Q: What does DFT (PBEsol) give for Ta6W5Co [Immm]?
A: The bulk elastic modulus is 258 GPa.

Task: estimate the DFT (PBEsol) result for the Fe4Pd4Ni (001) surface [I4/mmm] (3.6-Å-thick slab).
Answer: surface energy per unit area 2.1 J/m²

Task: estimate the DFT (PBEsol) result for Pb on the Cu site (PbCu) in CaScCuSe3 [Cmcm] (1 of 6 replaced) (remark: doubtful).
Answer: energy of substitution 3.0 eV

Task: estimate the PBE0 result for CuAg3Sn2S4Se2 [P1].
Answer: theoretical band gap 1.5 eV

Task: estimate the HSE06 hybrid DFT result for InAl2N3 [Cc].
Answer: shortest interatomic distance d_min 1.872 Å

Q: What does r2SCAN meta-GGA give for La3FeC3 [Cmcm]?
A: The total magnetic moment per atom is 0.2 μB per atom.

Q: What does r2SCAN meta-GGA give for a neutral Ca-on-Se antisite (next to 6 La) in CaLa3Se4 [Pm-3m] (32-atom cell, from the pure elements)?
A: The formation enthalpy is 7.6 eV.

Q: What does r²SCAN+rVV10 give for Sn4S3Se3Te2 [Pm]?
A: The N(E) within ~0.4 eV of EF is 0.186 states/eV per atom.

Task: estimate the MACE-MPA-0 (machine-learned potential) result for a neutral Co-on-Si antisite (site 3 of 5) in CoNi4Si10 [C2/m] (45-atom cell, from the pure elements).
Answer: formation enthalpy -0.1 eV

When NiFe (alloy, Fm-3m) is measured, the ordered moment is 2.6 μB (for Fe, neutron diffuse scattering).
Q: What does DFT (PBEsol) give for L10 NiFe?
A: The N(E) within ~0.4 eV of EF is 0.833 states/eV per atom, the spin polarisation of the electronic states near the Fermi level is -20.68 % and the maximum local spin moment is 2.564 μB.

Q: What does r2SCAN meta-GGA give for the (10-10) surface of MgYAu2 [P63/mmc] (4.0 Å film) (remark: doubtful)?
A: The WF is 3.5 eV.

Task: estimate the r²SCAN+SOC result for LaPt3B [P4mm].
Answer: N(E) within ~0.4 eV of EF 0.172 states/eV per atom

Task: estimate the BEEF-vdW result for BaY3Ru [Pmma] (remark: doubtful: it includes the strain energy of another functional's geometry).
Answer: formation enthalpy -0.2 eV/atom

Task: estimate the r2SCAN meta-GGA result for the PdPtGe (11-20) surface [P3m1] (6.1-Å-thick slab).
Answer: average nearest-neighbour interatomic distance 2.453 Å, film thickness t from the outermost nuclear positions 4.152 Å and shortest interatomic distance d_min 2.427 Å

Task: estimate the r2SCAN meta-GGA result for the Ti2TaNbC4 (110) surface [P4mm] (4.4-Å-thick slab).
Answer: WF 3.4 eV

Q: What does r²SCAN+D3(BJ) give for MgZn2Se3 [I-4m2]?
A: The average electron effective mass is 0.16 mₑ.

Task: estimate the rVV10 result for P substituting for S in W2STe3 [Pmn21] (1 in 4).
Answer: energy of substitution 1.3 eV

Q: What does BLYP give for the CaMnFeSi2 (100) surface [I-4m2] (7.7-Å-thick slab)?
A: The total magnetic moment per atom is 0.8 μB per atom.

Task: estimate the N12 result for S on the N site (SN) (site 2 of 3) in Zn3MoN4 [Pmn2_1] (1 of 16 replaced).
Answer: total spin magnetic moment of the cell 1 μB and maximum local spin moment 0.585 μB

Task: estimate the HSE06 hybrid DFT result for Pd on the Co site (PdCo) in MgCo2P2 [I4/mmm] (1 of 10 replaced).
Answer: energy of substitution 0.3 eV

Task: estimate the HISS result for KIBr2 [R-3m].
Answer: theoretical band gap 3.4 eV

Q: What does MS-B86bl give for a neutral Zn monovacancy (VZn) in Sr2RhZn [R3m] (28-atom supercell, elemental reference states) (remark: doubtful: it includes the strain energy of another functional's geometry)?
A: The formation enthalpy is 1.5 eV.

Q: What does r2SCAN meta-GGA give for Y5RhAu4 [P4/mmm]?
A: The unit-cell parameter a is 3.554 Å and the c is 17.76 Å.

Task: estimate the r2SCAN meta-GGA result for Zn on the Ag site (ZnAg) (site 1 of 2) in Ba2Ag [P31m] (1 of 9 replaced).
Answer: unit-cell parameter a 9.058 Å, c 5.356 Å, average distance from the dopant site to its 9 nearest neighbors 3.601 Å and relative change in volume per atom -0.150 %

Task: estimate the r²SCAN+D3(BJ) result for TiWO3 [C2/m].
Answer: N(E) within ~0.2 eV of EF 0.559 states/eV per atom

Q: What does r2SCAN meta-GGA give for Zn6S5Te [C2]?
A: The formation enthalpy is -0.9 eV/atom.

Task: estimate the DFT (PBEsol) result for a neutral Ge vacancy (next to 3 Ge and 1 Si) in SiGe [Imm2] (32-atom cell, Ge-rich).
Answer: formation enthalpy 2.6 eV

Task: estimate the DFT (PBEsol) result for BaCa3W2O6F8 [P1].
Answer: ρ_calc 5.109 g/cm³, average nearest-neighbour interatomic distance 2.055 Å, unit-cell parameter a 6.856 Å, b 7.113 Å, c 7.116 Å and mean bond length at the Ba site for 10-fold coordination 2.844 Å

Q: What does HSEsol give for MgIn2Bi [P4/mmm] (remark: doubtful)?
A: The N(E) within ~0.4 eV of EF is 0.388 states/eV per atom.

Q: What does HISS give for the MgZnSi2O6 (001) surface [C2/c] (7.4-Å-thick slab)?
A: The IP is 8.0 eV.

Task: estimate the r²SCAN+D3(BJ) result for Cu on the Nb site (CuNb) in diniobium carbide (Nb2C) [P-3m1] (1 of 18 replaced).
Answer: N(E) within ~0.4 eV of EF 0.398 states/eV per atom

Q: What does HSE06 hybrid DFT give for a neutral Sb vacancy (8-fold site) in Au7Sb3 [P-1] (30-atom cell, Au-rich) (remark: doubtful: it includes the strain energy of another functional's geometry)?
A: The formation enthalpy is 0.8 eV.